Computed values

Crystal & Symmetry & System & Functional & Computed minimum direct energy gap [eV] & experimental value \\
\hline
Cd2Se3Zn & P3m1, No. 156 & - & DFT (PBEsol) & 0.541 & Cd2Se3Zn (alloy, P63mc): band gap = 1.99 eV (295 K, photoluminescence) \\
AsB4N3 & P-43m, No. 215 & - & r2SCAN0 & 2.440 & - \\
willemite-II Si3N4 & I-43d & +2.25% shear strain between [001] and [110] & DFT-LDA & 3.903 & unstrained Si3N4 (γ, spinel, Fd-3m): band gap = 5.05 eV \\
cubic Ba2O6TaY & - & - & HSE06@PBE & 5.237 & band gap = 4.6 eV (powder, diffuse reflectance) \\
Al3In2N7Sc2 & R3m, No. 160 & - & DFT (PBEsol) & 1.524 & - \\
anatase O2Ti & I41/amd, No. 141 & - & PBEsol0 & 4.690 & smallest direct gap = 3.98 eV (anatase, experiment quoted from earlier work) \\
Cd3S5TeZn3 & P3m1, No. 156 & - & GLLB-SC & 0.839 & - \\
Cu2PbO2 & C2/c & - & PBE0 & 2.555 & band gap = 1.7 eV (powder, optical measurement) \\
AlAs2Ga2P & I-4m2, No. 119 & uniaxial [100] strain of +1.5% & DFT (PBE) & 1.285 & - \\
SrGeO3 & R32 & at 10 GPa & HSE06@PBE & 3.484 & SrGeO3 (cubic perovskite, Pm-3m) at ambient pressure: smallest direct gap = 3.5 eV \\
t-HfO2 & - & uniaxial ε_[001] = +2%, ε⊥ = 0 & GW (G0W0@PBE) & 6.259 & unstrained HfO2 (monoclinic, P21/c): smallest direct gap = 5.61 eV (powder, 300 K, diffuse reflectance) \\
AgCs3O & P63/mmc, No. 194 & - & HSE06@PBE & 2.593 & - \\